DFT results

- AuCaSrSb in F4̄3m, +1.5% uniaxial strain along [100]: HSE06 computed band-gap energy 0.61 eV
- Al₃MgSr₂ in Cm: BEEF-vdW computed band-gap energy 0.00 eV
- ZnRa₂SeO₆ in Fm3̄m: M11-L computed band-gap energy 0.00 eV
- ScLiS₂ in P3̄m1: LC-ωPBE computed band-gap energy 7.25 eV
- AlLaGe in P6/mmm, on the lattice of LaGaGe: MS2 computed band-gap energy 0.00 eV [experiment: unstrained AlLaGe (I41md): band gap 0 eV (a metal, no gap)]
- K₆O₂Se in P3̄1m: DD-r²SCANH+SOC computed band-gap energy 3.32 eV
- CsRb₄H₅ in R3̄m: r²SCAN+D4 computed band-gap energy 3.03 eV
- YLa₃S₈ in P1: PBE0 computed band-gap energy 3.31 eV
- Zn₆S₃Se₂Te in P3m1, -0.75% biaxial strain in the (0001) plane: HSE06 computed band-gap energy 1.20 eV
- Zr₃Mg₅ in I4/mmm: MS2 computed band-gap energy 0.00 eV
- PbSi₄O₉ in C2: r²SCAN+rVV10 computed band-gap energy 3.80 eV
- GaInFeMn in Pmmm, -1% biaxial strain in the (010) plane: HSE06 computed band-gap energy 0.00 eV